GaAl3AsSb3 [Cm] by DFT (PBEsol) → lattice parameter a 14.15 angstrom, cell parameter along the b axis 4.273 angstrom, lattice constant c 7.392 angstrom, theoretical density 4.461 g/cm^3, mean nearest-neighbour distance 2.566 angstrom, interaxial angle β in the conventional cell 100.1 °
strontium titanium oxide SrTiO3 [Amm2], (010) biaxial strain, ε = +2% by DFT (PBE) → lattice parameter a 4.009 angstrom, cell parameter along the b axis 5.541 angstrom, lattice constant c 5.724 angstrom, theoretical density 4.793 g/cm^3, mean nearest-neighbour distance 2.057 angstrom, shortest Sr nearest-neighbour distance 2.682 angstrom [experimental value: unstrained SrTiO3 (Pm-3m): density = 5.13 g/cm³ (specific gravity)]
Mg-Fe-Hg compound Mg16Fe12Hg [Cm] by DFT (PBE) → lattice parameter a 9.853 angstrom, cell parameter along the b axis 13.88 angstrom, lattice constant c 8.522 angstrom, interaxial angle β in the conventional cell 124.8 °
ReSSe [P63mc] by PBE+D3(BJ) → lattice parameter a 3.126 angstrom, lattice constant c 12.60 angstrom, theoretical density 9.260 g/cm^3, mean nearest-neighbour distance 2.435 angstrom, shortest Se nearest-neighbour distance 2.578 angstrom, distance from selenium to the furthest atom in its first coordination sphere 2.578 angstrom
L12 LaPb3 [Pm-3m] by r2SCAN meta-GGA → lattice parameter a 4.949 angstrom, theoretical density 10.42 g/cm^3, mean nearest-neighbour distance 3.499 angstrom, shortest La nearest-neighbour distance 3.499 angstrom, distance from lanthanum to the furthest atom in its first coordination sphere 3.499 angstrom [experimental value: a = 4.903 Å]
AgO4I [I-42m], +1% biaxial strain in the (001) plane by PBE+D3(BJ) → lattice parameter a 5.272 angstrom, lattice constant c 7.040 angstrom, theoretical density 5.071 g/cm^3, mean nearest-neighbour distance 1.921 angstrom, shortest O nearest-neighbour distance 1.811 angstrom, distance from oxygen to the furthest atom in its first coordination sphere 1.811 angstrom [experimental value: unstrained AgO4I (I41/a): density = 5.57 g/cm³]
SnSiO4 [P21/c], +2% uniaxial strain along [100] by DFT (PBEsol) → lattice parameter a 5.383 angstrom, cell parameter along the b axis 4.510 angstrom, lattice constant c 5.312 angstrom, theoretical density 5.870 g/cm^3, mean nearest-neighbour distance 1.825 angstrom, shortest Si nearest-neighbour distance 1.753 angstrom
low quartz (SiO2), (0001) biaxial strain, ε = +1% by DFT (PBEsol) → lattice parameter a 4.998 angstrom, lattice constant c 5.434 angstrom, theoretical density 2.547 g/cm^3, mean nearest-neighbour distance 1.621 angstrom, shortest Si nearest-neighbour distance 1.621 angstrom, distance from silicon to the furthest atom in its first coordination sphere 1.624 angstrom [experimental value: unstrained SiO2 (α-quartz (low quartz), P3121): density = 2.65 g/cm³; unstrained SiO2 (α-quartz, P3221): a = 4.914, c = 5.405 Å]
lithium lanthanum titanium selenide Li2La2Ti3Se10 [I4/mmm], at 4 gigapascals by DFT (PBEsol) → lattice parameter a 4.944 angstrom, lattice constant c 28.34 angstrom, theoretical density 5.875 g/cm^3, mean nearest-neighbour distance 2.512 angstrom, average first-shell bond length around the Se site 2.477 angstrom
SnGe3 [R3m] by DFT (PBE) → lattice parameter a 4.240 angstrom, lattice constant c 20.82 angstrom, theoretical density 5.174 g/cm^3, mean nearest-neighbour distance 2.548 angstrom, shortest Ge nearest-neighbour distance 2.493 angstrom, distance from germanium to the furthest atom in its first coordination sphere 2.692 angstrom
titanium niobium vanadium nitride TiNbVN3 [P3m1] by DFT (PBE) → lattice parameter a 2.875 angstrom, lattice constant c 8.223 angstrom, theoretical density 6.593 g/cm^3, mean nearest-neighbour distance 2.133 angstrom, shortest Ti nearest-neighbour distance 2.157 angstrom, distance from titanium to the furthest atom in its first coordination sphere 2.159 angstrom
β-brass (CuZn) [Pm-3m] by DFT (PBEsol) → lattice parameter a 2.913 angstrom, theoretical density 8.659 g/cm^3, mean nearest-neighbour distance 2.523 angstrom [experimental value: a = 2.951 Å (CsCl type (B2)), density = 8.32 g/cm³ (zhanghengite, calculated from X-ray cell)]
strontium iron arsenide SrFe2As2 [I4/mmm] by DFT (PBE) (remark: doubtful) → lattice parameter a 3.968 angstrom, lattice constant c 11.61 angstrom, theoretical density 6.341 g/cm^3, mean nearest-neighbour distance 2.510 angstrom [experimental value: a = 3.929, c = 12.317 Å, density = 6.098 g/cm³ (ThCr2Si2 type, single crystal, 250 K, single-crystal x-ray diffraction)]
La2V3Ge4Si [Ibam] by DFT (PBE) → lattice parameter a 10.22 angstrom, cell parameter along the b axis 12.95 angstrom, lattice constant c 5.851 angstrom
rock-salt ScN [Fm-3m] by DFT (PBE) → lattice parameter a 4.511 angstrom, theoretical density 4.266 g/cm^3, mean nearest-neighbour distance 2.256 angstrom [experimental value: a = 4.501 Å (rock-salt, relaxed), density = 4.21 g/cm³ (cubic, theoretical (fully dense) density)]
zirconium titanium silicide ZrTiSi2 [P21/m] by DFT (PBEsol) → lattice parameter a 5.137 angstrom, cell parameter along the b axis 3.694 angstrom, lattice constant c 6.733 angstrom, theoretical density 5.077 g/cm^3, mean nearest-neighbour distance 2.528 angstrom, interaxial angle β in the conventional cell 91.25 °
GaAl2As3 [P3m1], +2% biaxial strain in the (11-20) plane by r2SCAN meta-GGA → lattice parameter a 4.063 angstrom, lattice constant c 20.04 angstrom, theoretical density 4.102 g/cm^3, mean nearest-neighbour distance 2.469 angstrom, shortest Ga nearest-neighbour distance 2.471 angstrom, distance from gallium to the furthest atom in its first coordination sphere 2.499 angstrom
ruthenium iridium niobium oxide RuIr2NbO8 [Cmm2] by DFT (PBEsol) → lattice parameter a 6.443 angstrom, cell parameter along the b axis 6.562 angstrom, lattice constant c 6.166 angstrom, theoretical density 8.998 g/cm^3, mean nearest-neighbour distance 1.969 angstrom
spinel MgRh2O4 [Fd-3m] by DFT (PBEsol) → lattice parameter a 8.524 angstrom, theoretical density 6.309 g/cm^3, mean nearest-neighbour distance 2.016 angstrom [experimental value: a = 8.53 Å (powder)]
gold bismuth selenide AuBiSe2 [P3m1] by DFT (PBEsol) → lattice parameter a 4.315 angstrom, lattice constant c 7.110 angstrom, theoretical density 8.167 g/cm^3, mean nearest-neighbour distance 2.697 angstrom
3R-AgRhO2 by DFT (PBEsol) → lattice parameter a 3.057 angstrom, lattice constant c 18.62 angstrom, theoretical density 8.027 g/cm^3, mean nearest-neighbour distance 2.048 angstrom [experimental value: a = 3.069, c = 18.591 Å (powder X-ray diffraction)]
Ti5CN4 [Immm], uniaxial strain ε = -1.6% along [001] by DFT (PBE) → lattice parameter a 3.031 angstrom, cell parameter along the b axis 4.271 angstrom, lattice constant c 14.86 angstrom, theoretical density 5.308 g/cm^3, mean nearest-neighbour distance 2.115 angstrom, shortest N nearest-neighbour distance 2.113 angstrom
Ti8Si5Ge3 [P2/m], uniaxial strain ε = +1% along [001] by DFT (PBEsol) → lattice parameter a 4.310 angstrom, cell parameter along the b axis 3.601 angstrom, lattice constant c 15.25 angstrom, theoretical density 5.215 g/cm^3, mean nearest-neighbour distance 2.611 angstrom, shortest Si nearest-neighbour distance 2.580 angstrom
titanium tantalum aluminum carbide Ti3Ta3Al2C4 [P3m1] by DFT (PBE) → lattice parameter a 3.097 angstrom, lattice constant c 18.77 angstrom, theoretical density 8.396 g/cm^3, mean nearest-neighbour distance 2.267 angstrom